Calculated properties

ClF3KSb (Pbca) was studied in PBE0, where its cell volume per atom equals 21 Å^3/atom.
Fe2O5P (C2/c) was studied in HSE06, where its cell volume per atom equals 11 Å^3/atom. Experiment gives it a volume of 11.10 Å³/atom (diffraction).
Al2Au6In (C2/c) was studied in r²SCAN, where its cell volume per atom equals 18 Å^3/atom.
F10Rb4Zn3 (I4/mmm) was studied in r²SCAN+rVV10, where its cell volume per atom equals 15 Å^3/atom.
S3Ta2 (P21/m) was studied in r²SCAN+rVV10, where its cell volume per atom equals 18 Å^3/atom.
Within r²SCAN+rVV10, LuO4W (P2/c) is found to have a cell volume per atom of 12 Å^3/atom.
K2Ni2C12O12·2H2O (P21/c) was studied in r²SCAN, where its cell volume per atom equals 10 Å^3/atom.
CuSbTe (C2/m) was studied in r²SCAN+rVV10, where its cell volume per atom equals 26 Å^3/atom.
BiCu (Pmma) was studied in r²SCAN+rVV10, where its cell volume per atom equals 22 Å^3/atom.
AlOSb6Zr10 (P-31m) was studied in r²SCAN, where its cell volume per atom equals 21 Å^3/atom.
AgBi3 (Imm2) was studied in r²SCAN+rVV10, where its cell volume per atom equals 29 Å^3/atom.
Within r²SCAN+U, LiVSi2O6 (C2/c) is found to have a cell volume per atom of 10 Å^3/atom. As measured, it has a volume of 10.33 Å³/atom (diffraction).